DFT results

CsCl-type MgAu was studied in MS2, where its volume equals 17.3 Å³ per atom. Experimentally, MgAu (Pm-3m) has a volume of 17.48 Å³/atom (diffraction). Within r²SCAN+D3(BJ), a freestanding sheet of GaCBr (remark: doubtful: it includes the strain energy of another functional's geometry) is found to have a formation energy of -0.07 eV per atom. Within rev-vdW-DF2, a freestanding sheet of IrO2 (bilayer, one layer rotated by 180°, O directly above O) is found to have a density of states within about 0.2 eV of the Fermi level of 0.836 states/eV per atom and a binding energy of the two layers of 0.219 J/m². Within PBE, alpha-CsSnI3 [Pm-3m] is found to have a formation energy of -1.06 eV per atom. Within MACE-MPA-0 (machine-learned potential), Pd2CoNiGe2Si2 [Pm] (1 + 1 superlattice) is found to have a formation energy of -0.38 eV per atom. hexagonal ordered Ta0.5Nb0.5C [P-6m2, no. 187] was studied in SevenNet-l3i5 (machine-learned potential), where its formation energy equals -0.17 eV per atom. A sheet of InSe was studied in HSE06, where its ionization energy equals 6.51 eV. tetragonal CaSnF2I2 [P4mm, no. 99] was studied in rev-vdW-DF2, where its electron effective mass equals 0.42 electron masses. tetragonal Re3Ga [I4/mmm, no. 139] was studied in LDA, where its density of states within about 0.4 eV of the Fermi level equals 0.999 states/eV per atom. alpha-Cr was studied in r2SCAN, where its calculated band gap equals 0.00 eV. Measurements on it find a band gap of 0 eV (a metal, no gap). A freestanding sheet of ordered InSe0.5S0.5 (bilayer, 0° twist, S atop Se) was studied in PBEsol+D3(BJ), where its calculated smallest direct gap equals 1.522 eV. Within PBE, L10 CuNi (m/n superlattice, m = 1, n = 1) is found to have a volume of 11.4 Å³ per atom.